Computed values

- ZrNb2N3 [P-3m1]: r²SCAN V/N 11 Å³/atom
- RuTiW<sub>2</sub>O<sub>8</sub> [Cm]: r²SCAN V/N 11 Å³/atom
- CoMnSe [F-43m]: LDA V/N 14 Å³/atom
- Ni<sub>2</sub>PtTeO<sub>6</sub> [R3], -2.4% uniaxial strain along [11-20]: MACE-MPA-0 (machine-learned potential) V/N 12 Å³/atom
- Mo<sub>3</sub>SnS<sub>8</sub> [P-6m2]: GFN1-xTB (tight binding) (remark: doubtful: it relaxed to a cell whose proportions differ from the given one's by over 8%) V/N 18 Å³/atom
- Ti2InN [P63/mmc]: MACE-MPA-0 (machine-learned potential) V/N 15 Å³/atom
- Cr3Si-type AlMo<sub>3</sub>: r²SCAN V/N 15 Å³/atom
- CuNa<sub>2</sub>F<sub>4</sub> [P2<sub>1</sub>/c], +1.5% biaxial strain in the (100) plane: PBEsol V/N 12 Å³/atom; vs measured: unstrained CuNa2F4 (P21/c): volume = 12.26 Å³/atom (diffraction)
- Cd<sub>2</sub>SeTe [P3m1], -3% uniaxial strain along [1-100]: AM05 V/N 31 Å³/atom
- Sn<sub>8</sub>CaBa<sub>7</sub>O<sub>24</sub> [Pm-3m]: SevenNet-l3i5+D3(BJ) (machine-learned potential) V/N 14 Å³/atom
- SrCu2O2 [I41/amd], -1% biaxial strain in the (110) plane: PBE V/N 15 Å³/atom
- KInP2O7 [C2]: PBEsol V/N 16 Å³/atom; vs measured: KInP2O7 (P21/c): volume = 14.16 Å³/atom (293 K, diffraction)